DFT results

When germanium on the carbon site in Al2CO (space group P-4m2) (1/8 substitution) is calculated with r2SCAN+D3(BJ)-ATM, the calculated widest band gap in the vicinity of the Fermi level is 0.573 eV and the calculated energy of the lowest unoccupied state relative to the highest occupied state is 0.573 eV.
When AgInSeO5 (space group C2/c) is calculated with HSE06, the calculated widest band gap in the vicinity of the Fermi level is 2.198 eV and the calculated energy of the lowest unoccupied state relative to the highest occupied state is 2.198 eV.
When tin on the germanium site in GeSiO4 (space group I-4) (1/5 substitution) is calculated with HSE06, the calculated widest band gap in the vicinity of the Fermi level is 6.166 eV and the calculated energy of the lowest unoccupied state relative to the highest occupied state is 6.166 eV.
We ran HSE06 on silicon on the lead site in galena (PbS) (1/16 substitution) and found that its calculated widest band gap in the vicinity of the Fermi level is 0.404 eV and its calculated energy of the lowest unoccupied state relative to the highest occupied state is 0.404 eV. In experiments on undoped PbS (Fm-3m), the band gap is 0.41 eV (powder, diffuse reflectance).
We ran HSE06 on Al2BP2As (space group P3m1) and found that its calculated widest band gap in the vicinity of the Fermi level is 1.977 eV and its calculated energy of the lowest unoccupied state relative to the highest occupied state is 1.977 eV.
We ran HSE06 on Rb substituting for Cs in Cs2PdH2 (space group I4/mmm) (1 in 10) and found that its calculated widest band gap in the vicinity of the Fermi level is 1.974 eV and its calculated energy of the lowest unoccupied state relative to the highest occupied state is 1.974 eV.
We ran HSE06 on bismuth on the tellurium site (site 4 of 7) in Cd2Hg4ZnTe7 (space group Cm) (1/21 substitution) and found that its calculated widest band gap in the vicinity of the Fermi level is 0.265 eV and its calculated energy of the lowest unoccupied state relative to the highest occupied state is 0.000 eV.
When tetragonal SrTiO3 (space group I4/mcm) is calculated with DD-r2SCANH, the calculated widest band gap in the vicinity of the Fermi level is 3.873 eV and the calculated energy of the lowest unoccupied state relative to the highest occupied state is 3.873 eV. When SrTiO3 (I4/mcm) is measured, the band gap is 3.26 eV (perovskite, single crystal, 3 K, optical absorption).
We ran HSE06 on a neutral native gallium interstitial in Ga3Al3P4Sb2 (space group Cm) (36 atoms/cell) and found that its calculated widest band gap in the vicinity of the Fermi level is 1.260 eV and its calculated energy of the lowest unoccupied state relative to the highest occupied state is 0.000 eV.
When a neutral fluorine interstitial in CeTi2O6 (space group P-31m) (27 atoms/cell) is calculated with DD-RSH-CAM, the calculated widest band gap in the vicinity of the Fermi level is 3.763 eV, the calculated energy of the lowest unoccupied state relative to the highest occupied state is 3.763 eV, the net magnetic moment of the simulation cell (spin only) is 1 μB and the largest atomic spin magnetic moment is 0.563 μB. In the lab, undoped CeTi2O6 (C2/m) shows a band gap of 2.7 eV.
We ran HSE06 on a neutral gallium-site vacancy (site 5 of 8) in Ga8P7As (space group P1) (32 atoms/cell) (remark: doubtful: the moment doesn't fit the electron count, so bands are partly filled on this k-mesh) and found that its calculated widest band gap in the vicinity of the Fermi level is 1.542 eV, its calculated energy of the lowest unoccupied state relative to the highest occupied state is 0.000 eV, its net magnetic moment of the simulation cell (spin only) is 0.746 μB and its largest atomic spin magnetic moment is 0.386 μB.
We ran DSH+SOC on Hg2InAlCl4 (space group Cm) and found that its calculated widest band gap in the vicinity of the Fermi level is 1.681 eV and its calculated energy of the lowest unoccupied state relative to the highest occupied state is 1.681 eV.
We ran HSE06 on indium on the thallium site in TlBi2Cl7 (space group P-1) (1/4 substitution) and found that its calculated widest band gap in the vicinity of the Fermi level is 3.904 eV and its calculated energy of the lowest unoccupied state relative to the highest occupied state is 3.904 eV.
When Cd3HgS2Te2 (space group R3m) is calculated with HSE06, the calculated widest band gap in the vicinity of the Fermi level is 0.491 eV and the calculated energy of the lowest unoccupied state relative to the highest occupied state is 0.491 eV.
When a neutral rubidium-site vacancy (6-fold site) in Rb4PbBr6 (space group R-3c) (44 atoms/cell) is calculated with DD-RSH-CAM (remark: doubtful: the k-mesh, or the interpolation on it, may be too coarse), the calculated widest band gap in the vicinity of the Fermi level is 4.885 eV.
We ran HSE06 on In4P3As (space group I2_12_12_1) and found that its calculated widest band gap in the vicinity of the Fermi level is 1.105 eV and its calculated energy of the lowest unoccupied state relative to the highest occupied state is 1.105 eV.
We ran r2SCAN+rVV10 on a neutral Ar interstitial in In4AlPAs4 (space group Cm) (30-atom cell) and found that its calculated widest band gap in the vicinity of the Fermi level is 0.605 eV and its calculated energy of the lowest unoccupied state relative to the highest occupied state is 0.605 eV.
We ran BLYP on As substituting for S (site 3 of 5) in Cd5ZnS5Te (space group Cm) (1 in 15) and found that its calculated widest band gap in the vicinity of the Fermi level is 0.483 eV and its calculated energy of the lowest unoccupied state relative to the highest occupied state is 0.000 eV.
We ran HSE06 on europium on the lanthanum site in Ba2LaTaO6 (space group R-3) (1/4 substitution) (remark: doubtful) and found that its calculated widest band gap in the vicinity of the Fermi level is 3.647 eV.
When phosphorus on the selenium site in tetragonal AgInSe2 (1/20 substitution) is calculated with HSE06, the calculated widest band gap in the vicinity of the Fermi level is 0.794 eV and the calculated energy of the lowest unoccupied state relative to the highest occupied state is 0.000 eV. In the lab, undoped AgInSe2 (chalcopyrite, I-42d) shows a band gap of 1.23 eV (200 K, optical absorption).
We ran HSE06 on fluorine on the oxygen site in SrRuTeO6 (space group P312) (1/18 substitution) and found that its calculated widest band gap in the vicinity of the Fermi level is 1.414 eV, its calculated energy of the lowest unoccupied state relative to the highest occupied state is 1.414 eV, its net magnetic moment of the simulation cell (spin only) is 5 μB and its largest atomic spin magnetic moment is 1.228 μB.
We ran HSE06 on titanium on the germanium site in kesterite Cu2ZnGeS4 (space group I-4) (1/4 substitution) and found that its calculated widest band gap in the vicinity of the Fermi level is 2.011 eV and its calculated energy of the lowest unoccupied state relative to the highest occupied state is 2.011 eV. Experimentally, undoped Cu2ZnGeS4 (I-4) has a band gap of 2.25 eV (single crystal, spectroscopic ellipsometry at room temperature).
We ran GW (G0W0@r2SCAN) on indium on the tellurium site in KTeOF3 (space group P2_1) (25% In doping) (remark: doubtful) and found that its calculated widest band gap in the vicinity of the Fermi level is 5.272 eV.
We ran HSE06 on Ni substituting for B (7-fold site) in α-B (space group R-3m) (1 in 48) and found that its calculated widest band gap in the vicinity of the Fermi level is 0.814 eV and its calculated energy of the lowest unoccupied state relative to the highest occupied state is 0.000 eV. When undoped B (phase not stated) is measured, the band gap is 1.6 eV (298 K, indirect).
When indium on the zinc site in BeZnSi2P4 (space group I-4) (1/5 substitution) is calculated with PBEsol+D3(BJ), the calculated widest band gap in the vicinity of the Fermi level is 1.203 eV and the calculated energy of the lowest unoccupied state relative to the highest occupied state is 0.000 eV.
We ran r²SCAN on a neutral germanium-site vacancy (site 1 of 4) in SnGeSe2 (space group Cm) (48 atoms/cell) and found that its calculated widest band gap in the vicinity of the Fermi level is 0.279 eV and its calculated energy of the lowest unoccupied state relative to the highest occupied state is 0.000 eV.
When a neutral gallium-on-indium antisite (site 4 of 4) in In4GaBAs6 (space group P1) (36 atoms/cell) is calculated with HSE06, the calculated widest band gap in the vicinity of the Fermi level is 0.347 eV and the calculated energy of the lowest unoccupied state relative to the highest occupied state is 0.347 eV.
When a neutral nickel-on-titanium antisite in BaTiNiP2 (space group I-4m2) (25 atoms/cell) is calculated with HSE06, the calculated widest band gap in the vicinity of the Fermi level is 0.481 eV, the calculated energy of the lowest unoccupied state relative to the highest occupied state is 0.481 eV, the net magnetic moment of the simulation cell (spin only) is 4 μB and the largest atomic spin magnetic moment is 0.816 μB.
When iron on the nickel site in layered perovskite Rb2NiF4 (1/4 substitution) is calculated with HSE06 (remark: doubtful), the calculated widest band gap in the vicinity of the Fermi level is 3.525 eV.
We ran evGW0@r2SCAN on CsNaTiO3 (space group Cmcm) and found that its calculated widest band gap in the vicinity of the Fermi level is 6.450 eV and its calculated energy of the lowest unoccupied state relative to the highest occupied state is 6.450 eV.
We ran HSE03 on a neutral native sulfur interstitial in Pt5S4Se6 (space group P-3m1) (45 atoms/cell) and found that its calculated widest band gap in the vicinity of the Fermi level is 0.292 eV and its calculated energy of the lowest unoccupied state relative to the highest occupied state is 0.292 eV.
We ran GW (G0W0@r2SCAN) on a neutral molybdenum-site vacancy (site 3 of 3) in WMo3S6Te2 (space group Pm) (24 atoms/cell) and found that its calculated widest band gap in the vicinity of the Fermi level is 0.801 eV and its calculated energy of the lowest unoccupied state relative to the highest occupied state is 0.801 eV.